DFT results

crystal	symmetry	case	functional	remark	highest optical phonon frequency at Γ [cm⁻¹]	experiment
HfTi8	Amm2	-	PET-MAD-S 1.6 (machine-learned potential)	without LO-TO splitting	230	-
zinc blende SZn	F-43m	+1% strain applied along the [111] axis	PET-MAD-S 1.6 (machine-learned potential)	without LO-TO splitting	275	unstrained SZn (F-43m): highest zone-centre phonon 277 cm⁻¹ (Raman scattering at room temperature)